NbMo5PtAl (Pmm2)
functional: DFT-r2SCAN
atomic volume: 15.6 Å^3/atom

TiNb2Fe2Pd (I4mm)
functional: GAM
atomic volume: 14.6 Å^3/atom

monoclinic ordered BeSnP$_{1.5}$As$_{0.5}$ (No. 5)
functional: SevenNet-0+D3(BJ) (machine-learned potential)
atomic volume: 19.9 Å^3/atom

hexagonal TiN (No. 189)
functional: DFT-HSE06
atomic volume: 10.3 Å^3/atom
experiment: TiN (Fm-3m): volume 9.51 Å³/atom (diffraction)

tetragonal NaAlSiO$_{4}$ (No. 82)
functional: PET-MAD-S 1.6 (machine-learned potential)
atomic volume: 13.3 Å^3/atom
experiment: NaAlSiO4 (P32): volume 13.44 Å³/atom (300 K, diffraction)

cubic K$_{2}$SiCl$_{6}$ (No. 225)
functional: PET-OMat-S (machine-learned potential)
atomic volume: 26.9 Å^3/atom

monoclinic CsBiO$_{2}$ (No. 15)
functional: DFT-PBEsol
atomic volume: 23.9 Å^3/atom

tetragonal CeTeCl (No. 129)
functional: DFT-PBEsol
atomic volume: 26.3 Å^3/atom

Ta2NbW5 (P-4m2)
functional: DFT-HSE06
atomic volume: 16.4 Å^3/atom

monoclinic NiAl$_{3}$ (No. 12), -1% uniaxial strain along [100]
functional: DFT-HSE06
remark: doubtful: it relaxed to a cell whose proportions differ from the given one's by over 8%
atomic volume: 14.1 Å^3/atom

MgTa2Ti (P4/mmm)
functional: EAM (force field)
atomic volume: 18.4 Å^3/atom

rock-salt BaO (No. 225), -1.2% biaxial strain in the (001) plane
functional: DFT (LDA)
atomic volume: 20.0 Å^3/atom

rhombohedral ordered AlAs$_{0.2}$Sb$_{0.8}$ (No. 160), at 6 GPa
functional: HSEsol
atomic volume: 25.3 Å^3/atom

monoclinic MgBe$_{2}$SeS$_{2}$ (No. 9), +1.2% uniaxial strain along [001]
functional: DFT-HSE06
atomic volume: 17.9 Å^3/atom

Ta3CN2 (Amm2)
functional: vdW-DF2
atomic volume: 12.5 Å^3/atom

orthorhombic ordered TiAsTe$_{0.5}$Se$_{0.5}$ (No. 44)
functional: DFT (LDA)
atomic volume: 18.2 Å^3/atom

Sc3InAl2N6 (P3m1)
functional: DFT-PBEsol
atomic volume: 10.4 Å^3/atom

ST12 Ge
functional: SevenNet-0 (machine-learned potential)
atomic volume: 21.5 Å^3/atom
experiment: volume 20.45 Å³/atom (diffraction)

monoclinic InGa$_{2}$PSb$_{2}$ (No. 8)
functional: DFT-PBEsol
atomic volume: 27.5 Å^3/atom

tetragonal SrPbCl$_{4}$ (No. 123)
functional: DFT-PBEsol
atomic volume: 27.5 Å^3/atom

tetragonal Ni$_{2}$CuPb (No. 139)
functional: DFT-r2SCAN
atomic volume: 13.7 Å^3/atom

cubic Nb$_{3}$Rh (No. 225)
functional: PET-OMAD-S (machine-learned potential)
atomic volume: 16.4 Å^3/atom
experiment: Nb3Rh (Pm-3n): volume 16.73 Å³/atom (diffraction)

triclinic Bi$_{2}$In$_{2}$S$_{3}$O$_{3}$ (No. 1)
functional: MACE-MPA-0 (machine-learned potential)
atomic volume: 20.5 Å^3/atom

tetragonal CsNaS (No. 129)
functional: DFT-HSE06
atomic volume: 30.4 Å^3/atom
experiment: volume 30.43 Å³/atom (diffraction)

KLi2Sb (R-3m)
functional: r2SCAN0
atomic volume: 27.7 Å^3/atom

orthorhombic ordered KTa$_{0.5}$Nb$_{0.5}$O$_{3}$ (No. 44), +1% biaxial strain in the (010) plane
functional: MACE-MPA-0 (machine-learned potential)
atomic volume: 13.6 Å^3/atom

tetragonal VPd (No. 123)
functional: MACE-MPA-0 (machine-learned potential)
atomic volume: 14.2 Å^3/atom

tetragonal GaB$_{2}$N$_{2}$P (No. 119)
functional: SCAN
atomic volume: 9.6 Å^3/atom

orthorhombic CoAu$_{5}$ (No. 65)
functional: SevenNet-l3i5 (machine-learned potential)
remark: not the ground state; doubtful: it relaxed to a cell whose proportions differ from the given one's by over 8%
atomic volume: 16.8 Å^3/atom

monoclinic ZnAsP (No. 5)
functional: DFT-PBEsol
atomic volume: 19.3 Å^3/atom

hexagonal Mn$_{3}$Pt (No. 194)
functional: HSE12s
remark: doubtful: a missing or small moment may come from starting with too little spin, or none
atomic volume: 11.5 Å^3/atom
experiment: Mn3Pt (Pm-3m): volume 14.08 Å³/atom (diffraction)

monoclinic HgPbS$_{2}$ (No. 8)
functional: DFT-r2SCAN
atomic volume: 29.0 Å^3/atom